Computed values

1. Te in #12: PBE+D3(BJ) density of states N(E) averaged over approximately E_F ± 0.4 eV 0.512 states/eV per atom, E − E(P3221) 16.44 meV atom⁻¹
2. Cu3Ti4O12 in #204, at the lattice parameters of Cu3Sn4O12: r2SCAN computed bandgap 0.00 eV
3. PtNiSi2 in #26, at the lattice parameters of PtPdSi2: PBEsol computed bandgap 0.00 eV
4. W2Se3Te in #164: PET-MAD-S 1.6+D3(BJ) (machine-learned potential) mean atomic volume 21.8 Å3/atom
5. AlInN2 in #6, Pm ordering, 56% unlike pairs: PBEsol (remark: doubtful: the cells may differ in a second way, such as a distortion that only some of them made, so their differences needn't come from the stated change) mean atomic volume 11.1 Å3/atom
6. wurtzite ZnO in P63mc: PET-OMAD-S (machine-learned potential) mean atomic volume 11.8 Å3/atom [lab value: volume 11.90 Å³/atom (293 K, diffraction)]
7. 6H-ZnSe, +3% [1-100] uniaxial strain: PBEsol hole effective mass (harmonic mean over directions) 0.234 m_0, elastic strain energy 4.600 meV atom⁻¹, uniaxial stress σ (positive in tension) 2.376 GPa [lab value: unstrained ZnSe (F-43m): hole mass 0.6 m_e (density-of-states)]
8. WMoS4, ultrathin sheet, +3.2% uniaxial strain along the shortest lattice vector, other dimensions fixed: PBEsol minimum optical phonon frequency ω_min at the Γ point (imaginary modes negative) 141.7 1/cm
9. PtAl in #187: LDA computed bandgap 0.00 eV [lab value: PtAl (cubic chiral B20 (FeSi type), P213): band gap 0 eV (metallic, no gap)]
10. wurtzite CdSe in #186: PBEsol minimum optical phonon frequency ω_min at the Γ point (imaginary modes negative) 29.78 1/cm
11. In3Al2GaSe6, ultrathin sheet: PBE (remark: doubtful) ionization potential (IP) 6.16 eV
12. Sc2GaN3 in P3m1, P3m1 order with 17% unlike pairs: PBE computed bandgap 2.18 eV